| Formula | Symmetry | Functional | Remark | Total magnetic moment per atom [μ_B/atom] | experiment |
|---|---|---|---|---|---|
| Ta3CP | P6_3mc, #186 | r²SCAN | - | 0.00 | - |
| GaMnN2 | Pna2_1, #33 | r²SCAN | - | 0.00 | - |
| Zn4N2IBr | P2_1, #4 | PBE | - | 0.00 | - |
| CsRbSe | R-3 | PBE | - | 0.00 | - |
| P2Te3 | Cm, #8 | r2SCAN+rVV10 | - | 0.00 | - |
| Sc3GaC | Pm-3m | r²SCAN | - | 0.00 | - |
| fluoroperovskite CaTlF3 | - | HSE06 | - | 0.00 | - |
| Cs2LiAsS4 | Fddd | r2SCAN+rVV10 | - | 0.00 | - |
| RbMnZrF7 | Cmcm | PBE | - | 0.00 | - |
| Ti4Co7Si3 | R-3 | r²SCAN | - | 0.50 | - |
| IrNaRbO4 | P2/c, #13 | r²SCAN | - | 0.00 | - |
| Al2Os2LaC | P4/mmm, #123 | r²SCAN | - | 0.00 | - |
| PtNi5Ti2 | C2/c, #15 | r²SCAN | - | 0.00 | - |
| UPS | Imma, #74 | r²SCAN | the magnetic order is undecided | 0.87 | UPS (P4/nmm): saturation moment per atom 0.3467 μB (5 K, spontaneous moment from easy-axis magnetisation) |
| CdYCsTe3 | Cmcm, #63 | r2SCAN+rVV10 | - | 0.00 | - |
| RbFe3O5 | P-1 | r²SCAN | - | 0.00 | - |